{"formula": "CsPbClF2", "sg": "I4mm", "xc": "r2SCAN+rVV10", "mean atomic volume [Å³/atom]": 23.6}
{"formula": "KTlC4", "sg": "Cmmm", "xc": "r2SCAN+rVV10", "integrated solar absorptance A_sol of an optically flat surface [%]": 51, "Q_LSP (−ε′/ε″) at 633 nm": 0.48, "633 nm reflectivity [%]": 53, "difference in %R between polarizations (λ = 633 nm) [points]": 69}
{"formula": "α-Bi₂Te₃", "xc": "r2SCAN+D3", "E_f [eV atom⁻¹]": -0.27, "experiment": "formation enthalpy -78.7 kJ/mol (hexagonal, 298 K)"}
{"formula": "Br₂Mg", "sg": "Ibam, orthorhombic", "xc": "r2SCAN+rVV10", "E_f [eV atom⁻¹]": -1.58, "experiment": "Br2Mg (P-3m1): formation enthalpy -519 kJ/mol (298 K)"}
{"formula": "AlLa₃", "sg": "Pm3̄m, cubic", "xc": "PBEsol", "net magnetic moment μ [Bohr magnetons per atom]": 0.00}
{"formula": "SrPb2Cl6", "sg": "P31m", "xc": "r2SCAN+rVV10", "E_f [eV atom⁻¹]": -1.94}
{"formula": "As₂MoTa", "sg": "P6̄m2, hexagonal", "xc": "r2SCAN", "electrical resistivity of a square nanowire 8 nm wide at 300 K (r2SCAN) [micro-ohm cm]": 28.5}
{"formula": "YNiN", "sg": "P42/mmc", "xc": "PBEsol", "fully quasi-harmonic average linear thermal expansivity at 300 K using the PBEsol functional [×10⁻⁶ K⁻¹]": 7.6, "proportion of the expansion from γ > 0 modes offset by γ < 0 modes at 300 K in PBEsol [%]": 3}
{"formula": "NbBeZn", "sg": "Imma", "xc": "PBEsol with the coupling to phonons", "γ [mJ/(mol K²)]": 2.95}
{"formula": "hexagonal AlCsF₄", "xc": "HSE06", "net magnetic moment μ [Bohr magnetons per atom]": 0.00}
{"formula": "CdGaInTe₄", "sg": "I4̄, tetragonal", "xc": "r2SCAN+rVV10", "E_f [eV atom⁻¹]": -0.45}
{"formula": "CsNb₂Te₄", "sg": "Pmm2, orthorhombic", "xc": "r2SCAN", "minimum principal-axis plasma energy ħω_p,min [eV]": 0.95, "integrated solar absorptance A_sol of an optically flat surface [%]": 69, "Q_LSP (−ε′/ε″) at 633 nm": 0.00, "633 nm reflectivity [%]": 33, "light transmittance τ_v of a layer of thickness 10 nm under daylight illumination [%]": 48}
{"formula": "BaSiZn", "sg": "P6₃/mmc, hexagonal", "xc": "r2SCAN", "net magnetic moment μ [Bohr magnetons per atom]": 0.00}
{"formula": "SbP", "sg": "Fm-3m", "xc": "r2SCAN", "width of the hyperbolic energy window [eV]": 0.00, "CIELAB chroma": 1, "color coordinate L*": 94, "a*": 0.00, "b* color value (+ yellow, − blue)": -1, "minimum principal-axis plasma energy ħω_p,min [eV]": 5.85}
{"formula": "Hg₂Pd", "sg": "Fm3̄m, cubic", "xc": "r2SCAN", "E_f [eV atom⁻¹]": -0.07}
{"formula": "BeO", "sg": "F4̄3m, cubic", "xc": "r2SCAN", "mean atomic volume [Å³/atom]": 6.8, "experiment": "BeO (P63mc): volume 6.90 Å³/atom (diffraction)"}